Mg2Rh3Si (space group R-3m) | r2SCAN meta-GGA | V/N: 15 Å³ per atom
Hg4SiS6 (space group Cc) | HSE06 hybrid DFT | calculated smallest direct band-gap energy Eg,dir: 1.30 eV | calculated band gap including spin-orbit coupling: 1.27 eV
Pt₂CsS₃ (space group R3̄m) | r2SCAN meta-GGA | crystallographic density Dx: 6.59 g/cm^3 | E_hull (compound itself excluded from the hull): -57 meV per atom | atomisation energy per atom: 4.32 eV/atom
C4H7O4N7 (space group P-1) | r2SCAN+rVV10 | V/N: 9 Å³ per atom; vs observed: volume = 9.74 Å³/atom (173 K, diffraction)
ZrTi5N6 (space group C2/m), compare: mixture | DFT-LDA | V_LDA: 9.53 Å³ per atom | formation energy in the local density approximation: -2.108 eV/atom
bcc iron | r2SCAN meta-GGA | V/N: 12 Å³ per atom; vs observed: volume = 11.64 Å³/atom (10 K, diffraction)
Ru₂Sr₂O₇ (space group Fd3̄m) | PBEsol+DMFT at 600 K | magnetic-ion contribution to the states at the poorer edge of that gap: 0.00 %
MgSnF6 (space group R-3) | the RPA on the volume (on r2SCAN's orbitals) | RPA equilibrium volume: 13.23 Å³ per atom
FeO (space group C2/c) | r2SCAN+U+rVV10 | V/N: 10 Å³ per atom; vs observed: FeO (R-3m): volume = 10.07 Å³/atom (8 K, diffraction)
CrCaF₆ (space group R3̄) | r2SCAN+U fit to orders, Monte Carlo | Curie temperature from exchange parameters fitted to energies of magnetic configurations: 2.0 K
ScRbCs₂F₆ (space group Fm3̄m) | r2SCAN meta-GGA | V/N: 21 Å³ per atom
inverse Heusler CoFe₂Ge, double counting: fixed, bands: pbesol, kelvin: 600 | PBEsol+DMFT at 600 K with a fixed double counting, paramagnetic | calculated paramagnetic-phase band gap from dynamical mean-field theory: 0.0 eV | long-time μ_loc (DMFT): 2.49 μ_B | largest single-axis instantaneous local moment from dynamical mean-field theory: 2.71 μ_B
Th₃La₃Si₄ (012) (space group Amm2) | r2SCAN meta-GGA | specific surface energy: 1.2 J m⁻²
Mn₄YBaP₄ (space group P4/mmm) | r2SCAN meta-GGA | net magnetization: 0.0 μB/atom
BaAs₃ (space group C2/m) | optB86b-vdW | crystallographic density Dx: 5.52 g/cm^3 | DOS at EF: 0.097 per eV per atom
Sb₈Te₉ (space group R3̄m) | r2SCAN+rVV10 | E_f: -0.1 eV/atom
Ge3Se4 (space group P21/c) | optB86b-vdW | crystallographic density Dx: 5.02 g/cm^3 | E_hull (compound itself excluded from the hull): 33 meV per atom
Cu₃Ta (110) (space group Fm3̄m) | r2SCAN meta-GGA | specific surface energy: 2.2 J m⁻²
Ga₄Au₃Sr (101) (space group P4/mmm) | r2SCAN meta-GGA | specific surface energy: 0.9 J m⁻²
TiZr₂N₂ (space group C2/m) | a learned potential, at 300 K with vibrations, on a structure that the potential relaxed and DFT didn't | volume at 300 K from a machine-learned potential including vibrational effects: 13.41 Å³ per atom
Ca₃Li₄Si₂N₆ (001) (space group C2/m) | r2SCAN meta-GGA (remark: may be polar) | specific surface energy: 1.4 J m⁻²
Cr5Ga (space group P-3m1), (10-12) surface | r2SCAN meta-GGA | work function Φ: 3.7 eV
Ni₄BaO₈ (space group R3̄m) | G0W0 from HSE06 | smallest same-spin direct gap from G0W0 on top of HSE06: 2.02 eV | spin splitting of the conduction band edge (HSE06+G0W0): 0.00 eV | Eg (G0W0/HSE06): 2.02 eV | valence band edge spin splitting (HSE06+G0W0): 0.00 eV
Cr₄Cu₃YO₁₂ (space group Im3̄) | r2SCAN meta-GGA | crystallographic density Dx: 5.94 g/cm^3 | E_hull (compound itself excluded from the hull): -8 meV per atom | atomisation energy per atom: 5.22 eV/atom